Computed values

Task: estimate the r2SCAN meta-GGA result for hexagonal TaNi6Cu in P-6m2.
Answer: DOS at EF with SOC 0.67 per eV per atom and cohesion energy calculated with SO coupling 4.95 eV per atom

Task: estimate the r2SCAN+U result for CoTiO3 in R-3.
Answer: volume 10.3 A^3/atom
When it is measured, the volume is 10.31 Å³/atom (diffraction).

Q: What does r2SCAN+rVV10 give for orthorhombic La2RhS in Cmcm?
A: The n(S 3p) per atom summed over filled states is 4.5 and the centre of gravity of the occupied S 3p states with respect to the Fermi energy is -4.54 eV.

Task: estimate the r2SCAN meta-GGA result for cubic Ni3Ga in Pm-3m.
Answer: ε″ (interband, 0.5 eV) 28, ε″ (interband, 0.75 eV) 60, ε″ (interband, 1 eV) 70, ε″ (interband, 1.25 eV) 55, ε″ (interband, 1.5 eV) 44 and ε″ (interband, 2 eV) 24

Task: estimate the r2SCAN meta-GGA result for tetragonal Sr2Pd4InSb3 in P-4m2.
Answer: n(Pd 4d) per atom summed over filled states 9.4, centre of gravity of the occupied Pd 4d states with respect to the Fermi energy -3.26 eV, n(In 5s) per atom summed over filled states 1.3, centre of gravity of the occupied In 5s states with respect to the Fermi energy -5.67 eV, n(In 5p) per atom summed over filled states 2.2 and centre of gravity of the occupied In 5p states with respect to the Fermi energy -2.91 eV

Q: What does r2SCAN meta-GGA give for tetragonal Mg2TaRh5B2 in P4/mbm?
A: The unscreened intraband plasma energy is 2.94 eV, the minimum principal-axis bare plasma energy ħω_p,min is 2.73 eV, the lowest plasmon energy ħω_pl is 16.99 eV, the solar absorptance at zero transmittance is 48 %, the fraction of daylight transmitted by a 10-nm-thick film is 26 % and the spectral width of the indefinite-permittivity range is 0.00 eV.

Task: estimate the r2SCAN meta-GGA result for Bi2ScInO6 in R3.
Answer: C11 176 GPa, C12 98.3 GPa, C13 37.4 GPa, C33 120 GPa, C44 35.6 GPa and C14 18.1 GPa

Task: estimate the r2SCAN meta-GGA result for tetragonal Ti8FeZn3 in P4/mmm.
Answer: C11 226 GPa, C12 62.3 GPa, C13 110 GPa, C33 159 GPa, C44 101 GPa and C66 43.6 GPa

Q: What does r2SCAN meta-GGA give for hexagonal EuAg5 in P6/mmm?
A: The Drude plasma energy ħΩ_p is 5.73 eV, the RMS Fermi velocity is 7.39 ×10⁵ m/s, the resistivity–mean free path product (ρλ) is 12.6 ×10⁻¹⁶ Ω m², the smallest principal plasma frequency is 4.75 eV, the max. plasma freq. is 7.30 eV and the ρλ along the most favorable axis is 8.56 ×10⁻¹⁶ Ω m².

Q: What does r2SCAN meta-GGA give for rhombohedral FeNi2Al4 in R-3m?
A: The maximum ρλ over the transport axes is 40.5 ×10⁻¹⁶ Ω m².

Q: What does r2SCAN shifted to the HSE06 gap give for orthorhombic yttrium sulfide in Pnma?
A: The calculated absorption onset energy minus bandgap is 0.69 eV, the direct-transition absorption onset at α = 10 × 10⁴ cm⁻¹ is 2.90 eV, the 589 nm absorption coefficient due to k-conserving transitions is 0.85 per μm and the maximum theoretical PV efficiency for a 0.5-micrometer-thick absorber (direct absorption only) is 13.7 %.

Task: estimate the r2SCAN+U result for orthorhombic iron phosphate in C222_1.
Answer: formation enthalpy -2.17 eV per atom
Experimentally, FePO4 (phase not stated) has a formation enthalpy of -299.6 kcal/mol (298 K).